At the r2SCAN level, orthorhombic LiLa2NiO5 [Ima2, #46] shows a theoretical bandgap energy of 0.7 eV.
When NaLaW2O8 (I41/a) is measured, the optical gap is 4.07 eV (powder, UV absorption spectroscopy). According to HSE06, tetragonal NaLaW2O8 [I4/m, #87] has a theoretical bandgap energy of 4.8 eV.
According to r2SCAN, monoclinic HfMn6Be6 [C2/m, #12] has a maximum local magnetic moment of 2.86 μ_B, a magnetization of 0.00 T and a Fermi-level spin polarization magnitude of 0.0 %.
According to PBE, tetragonal BiOF [P4mm, #99] has a formation energy from the elements of -1.8 eV/atom.
According to PBE, Rh2MoO6 [P42/mnm] has a formation energy from the elements of -1.2 eV/atom.
At the r2SCAN+rVV10 level, rhombohedral Ni2O3 [R-3, #148] shows a maximum local magnetic moment of 1.46 μ_B, a magnetization of 0.00 T and a lowest energy among non-FM spin configurations, referenced to FM of -20 meV per magnetic atom.
According to an optimally tuned hybrid with spin-orbit coupling, Rb2KYBr6 [P21/c] has a theoretical bandgap energy of 7.8 eV.
At the r2SCAN+rVV10 level, monoclinic LaTe2 [P21/c, #14] shows a negative of the reaction energy for O2 uptake of 7.11 eV per molecule and an O2 mass uptake (step 1) of 1.6 %.
According to r2SCAN, orthorhombic SmMnC2 [Amm2, #38] (remark: 4f levels left out) has a theoretical bandgap energy of 0.0 eV.
At the r2SCAN+U level, K2MnPdCl6 [P4/m] shows a volume of 24 Å³/atom.
According to PBE, UNb5B4 [P4/m] has a magnetic moment of 0.0 μ_B/atom.
As measured, SiC3H9Cl (P21/m) has a volume of 11.72 Å³/atom (157 K, diffraction). According to r2SCAN+D4, monoclinic SiC3H9Cl [P21/m, #11] has a volume of 11 Å³/atom.
At the HSE06 level, monoclinic Cs5V2Sb2As2 [C2/m, #12] shows a theoretical bandgap energy of 0.4 eV.
According to AFQMC on cohesion (with the RPA's size correction), hexagonal KSnAs [P63mc, #186] has an AFQMC cohesive energy of 2.89 eV/atom and a correlation fraction of the cohesive energy (E_coh^corr/E_coh) of 53 %.
According to r2SCAN, rhombohedral perovskite CsGeI3 has a ρ of 4.36 g/cm^3, an energy relative to the most stable decomposition products of -16 meV atom⁻¹ and a cohesive energy (E_coh) of 2.59 eV/atom.
At the r2SCAN+U level, orthorhombic Cr5O12 [Pbcn, #60] (element: Li) shows a V_avg for Li intercalation of 3.07 V and a Li insertion capacity of 15 mAh/g.
At the r2SCAN+U level, orthorhombic TiTcO4 [Cmmm, #65] shows a volume of 11 Å³/atom.
According to r2SCAN, hexagonal Hf3Mo2Si3 [P63/mcm, #193] has a volume of 16 Å³/atom.
According to r2SCAN, tetragonal TaPt2Zn [I4/mmm, #139] has a maximum local magnetic moment of 0.27 μ_B, a magnetization of 0.14 T, a Fermi-level spin polarization magnitude of 6 % and a lowest energy among non-FM spin configurations, referenced to FM of 9 meV per magnetic atom.
According to r2SCAN with spin-orbit coupling in second variation, tetragonal K2ZnMnF6 [P4/mmm, #123] has a μ_orb of the most magnetic atom (r2SCAN) of 0.000 μ_B.
According to r2SCAN+U, monoclinic ScNbO4 [Cm, #8] has a volume of 14 Å³/atom.
At the r2SCAN+rVV10 level, cubic Th8C [Fm-3m, #225] shows a formation energy from the elements of -0.1 eV/atom.
At the G0W0@HSE06 level, monoclinic K2COS2·2H2O [C2, #5] shows a minimum direct G0W0 band gap (HSE06 starting point) of 5.96 eV and an excess of the smallest direct quasiparticle bandgap over the fundamental one in one-shot GW from HSE06 of 0.00 eV.
At the r2SCAN level, Mn2BeSi3 [I41md] shows a volume of 11 Å³/atom.
Measurements on LiFeO2 (tetragonal, I41/amd) find an ordered moment of 4.5 μB (for Fe, 77 K). At the r2SCAN+U level, tetragonal LiFeO2 [P41212, #92] shows a maximum local magnetic moment of 3.71 μ_B, a magnetization of 0.00 T and a lowest energy among non-FM spin configurations, referenced to FM of -261.8 meV per magnetic atom.
According to r2SCAN, orthorhombic AgCrTiS4 [I212121, #24] has a ρ of 4.14 g/cm^3, an energy relative to the most stable decomposition products of 4 meV atom⁻¹ and a cohesive energy (E_coh) of 4.33 eV/atom.
At the r2SCAN level, tetragonal Ra5Ag2O9 [I4/mmm, #139] (remark: the magnetic order is undecided) shows a magnetic moment of 0.0 μ_B/atom.
At the PBE level, monoclinic K2ZnI4 [P21/m, #11] shows a formation energy from the elements of -1.1 eV/atom.
At the PBE level, orthorhombic La3Co2Sn7 [Cmmm, #65] shows a ρ of 7.56 g/cm^3, an energy relative to the most stable decomposition products of -24 meV atom⁻¹, a cohesive energy (E_coh) of 4.31 eV/atom and a total DOS at the Fermi energy of 0.71 per eV per atom.
According to r2SCAN, hexagonal Zr6RuZn2 [P-62m, #189] has a formation energy from the elements of -0.2 eV/atom.
According to r2SCAN+rVV10, monoclinic NbMoCl8 [C2, #5] has a ρ of 3.31 g/cm^3, an energy relative to the most stable decomposition products of 59 meV atom⁻¹ and a cohesive energy (E_coh) of 3.72 eV/atom.
According to r2SCAN, orthorhombic LiBS2 [Pna21, #33] has a formation energy from the elements of -0.9 eV/atom.